## Ra2SrPuO6 (space group P21/c)
r2SCAN meta-GGA results
magnetization M: 0.0 μ_B/atom

## Ti5Pt6Al (space group Cmmm)
r2SCAN meta-GGA results
magnetization M: 0.1 μ_B/atom

## Ti2NiRu (space group P4/mmm)
r2SCAN meta-GGA results
magnetization M: 0.0 μ_B/atom

## Mg14CoAlO16 (space group P4/mmm)
r2SCAN+U results
magnetization M: 0.0 μ_B/atom

## CrPdPt3 (space group C2/m)
r2SCAN meta-GGA results
magnetization M: 0.0 μ_B/atom

## Sr2NpVO6 (space group P21/c)
r2SCAN+U results
magnetization M: 0.4 μ_B/atom

## Fe3Si (space group Fm-3m)
r2SCAN meta-GGA results
magnetization M: 1.6 μ_B/atom
measured: saturation moment per atom = 1.21 μB (D0_3 (AlFe3 type), 6.5 K)

## ScMnB4 (space group Pbam)
r2SCAN meta-GGA results
magnetization M: 0.0 μ_B/atom

## Ca3O2(AsO4) (space group Cmc21)
r2SCAN meta-GGA results
magnetization M: 0.0 μ_B/atom

## CaNpTiO6 (space group P-31c)
r2SCAN meta-GGA results
magnetization M: 0.1 μ_B/atom

## SrIrVO6 (space group C2)
r2SCAN meta-GGA results
magnetization M: 0.0 μ_B/atom

## CePd2As2 (space group I4/mmm)
r2SCAN meta-GGA results
magnetization M: 0.2 μ_B/atom
measured: saturation moment per atom = 0.4 μB (tetragonal ThCr2Si2-type, single crystal, in a saturating field, 2 K, isothermal magnetisation)

## Sc4HfIn5 (space group P4/mmm)
r2SCAN meta-GGA results
magnetization M: 0.0 μ_B/atom

## KBa4Np3O12 (space group R-3)
r2SCAN+U results
magnetization M: 0.3 μ_B/atom

## Ca5Ag2Bi (space group I4/mcm)
r2SCAN meta-GGA results
magnetization M: 0.1 μ_B/atom

## Fe4Co5 (space group I4/mmm)
r2SCAN meta-GGA results
magnetization M: 2.3 μ_B/atom

## Sr2RhHfO6 (space group Fm-3m)
r2SCAN meta-GGA results
magnetization M: 0.1 μ_B/atom

## CaLa2N (space group R3m)
r2SCAN+rVV10 results
magnetization M: 0.2 μ_B/atom

## Ba5InAl5 (space group P-6m2)
r2SCAN meta-GGA results
magnetization M: 0.1 μ_B/atom

## Sc2MgZr (space group R3m)
r2SCAN meta-GGA results
magnetization M: 0.0 μ_B/atom

## Ni2Mn3O8 (space group C2/m)
r2SCAN+U results
magnetization M: 0.4 μ_B/atom

## CrCoIrAl (space group F-43m)
r2SCAN meta-GGA results
magnetization M: 0.8 μ_B/atom

## Cs3YU2Te6 (space group C2/m)
r2SCAN+rVV10 results
magnetization M: 0.5 μ_B/atom

## K4U3ZrSe8 (space group R-3m)
r2SCAN+rVV10 results
magnetization M: 0.0 μ_B/atom

## Sr2Mn2O5 (space group P4/mmm)
r2SCAN+U results
magnetization M: 0.0 μ_B/atom

## La3Ag3Au (space group Imm2)
r2SCAN meta-GGA results
magnetization M: 0.1 μ_B/atom

## Li2PbPuCl8 (space group P-1)
r2SCAN+U results
magnetization M: 0.3 μ_B/atom

## Ag3CrF8 (space group C222)
r2SCAN+U results
magnetization M: 0.0 μ_B/atom

## ScNiPt2 (space group P4/mmm)
r2SCAN meta-GGA results
magnetization M: 0.2 μ_B/atom

## Ba8CuN2 (space group C2/m)
r2SCAN+rVV10 results
magnetization M: 0.1 μ_B/atom

## EuMoF6 (space group R-3)
r2SCAN+U results
magnetization M: 1.1 μ_B/atom

## Cu3GeO4 (space group I-42m)
r2SCAN+U results
magnetization M: 0.1 μ_B/atom